Calculated properties

Calculations on delafossite palladium cobaltate (R3̄m, rhombohedral) with optB86b-vdW yield a ΔHf of -1.00 eV atom⁻¹. Calculations on monoclinic CuHg(SeO₃)₂ (P2₁/c, monoclinic) with vdW-DF2 yield a volume per atom of 16.3 Å^3/atom. Experimentally, CuHg(SeO3)2 (P21/c) has a volume of 14.51 Å³/atom (293 K, diffraction). Calculations on rhombohedral scandium chloride (R3̄, rhombohedral) (at the r2SCAN+rVV10 geometry) with RPA yield an atomisation energy per atom of 4.25 eV atom⁻¹. As measured, it has a cohesive energy of 4.45 eV per atom (heats of formation). With B3LYP, we obtain for AlB2-type vanadium diboride (P6/mmm, hexagonal) a volume per atom of 7.8 Å^3/atom. In the lab, VB2 (P6/mmm) shows a volume of 7.82 Å³/atom (diffraction). Calculations on monoclinic Ca₅(BO₃)₃F (Cm, monoclinic) with PBE yield a lattice constant a of 8.182 angstrom, a unit cell dimension b of 16.205 angstrom, a c-axis length of 3.567 angstrom and a lattice angle β of 100.79 degrees. Experiment gives it a = 8.129, b = 16.051, c = 3.539 Å (diffraction structure determination, on the paper's own axes). With HSE06, we obtain for rock-salt lithium bromide a ΔHf of -1.67 eV atom⁻¹. Measurements on it find a formation enthalpy of -83.9 kcal/mol (NaCl type, 298 K). With PBEsol, we obtain for fluorite-type cobalt disilicide (Fm3̄m, cubic) a ΔHf of -0.58 eV atom⁻¹. When it is measured, the formation enthalpy is -24.6 kcal/mol (298 K). Calculations on monoclinic tin selenohypodiphosphate (P2₁/c, monoclinic) with PBEsol yield a theoretical E_gap of 1.14 eV. In the lab, it shows a band gap of 1.73 eV (single crystal). Calculations on hcp scandium with RPBE yield a spin contribution to the Sc magnetic moment of 0.31 μB. Calculations on CuF (F-43m) with r2SCAN+D3 yield a volume per atom of 13.5 Å^3/atom. Calculations on orthorhombic K₄Nb₂S₁₁ (Pca2₁, orthorhombic) with PBE yield a ΔHf of -0.93 eV atom⁻¹. With AM05, we obtain for FeSi2 (Cmce) a longitudinal velocity of sound of 8.67 km/s, a transverse sound velocity vt of 5.23 km/s and a Debye temperature θD of 749 K. In the lab, FeSi2 (Cmce) shows a Debye temperature of 630 K (0 K, calorimetric, heat capacity). Calculations on yellow-phase cesium lead iodide (at the r2SCAN+rVV10 geometry) with r2SCAN0 yield a theoretical minimum direct energy gap of 4.14 eV. Calculations on K2Cd(CN)4 (Fd-3m) with PBE yield a volume per atom of 25.2 Å^3/atom. As measured, K2Cd(CN)4 (Fd-3m) has a volume of 24.06 Å³/atom (diffraction). With B3LYP, we obtain for filled skutterudite LaRu₄Sb₁₂ a lattice constant a of 9.446 angstrom. In experiments on it, a = 9.277 Å (single crystal). Calculations on smithsonite (zinc carbonate) with vdW-DF3-opt2 yield a theoretical E_gap of 3.67 eV.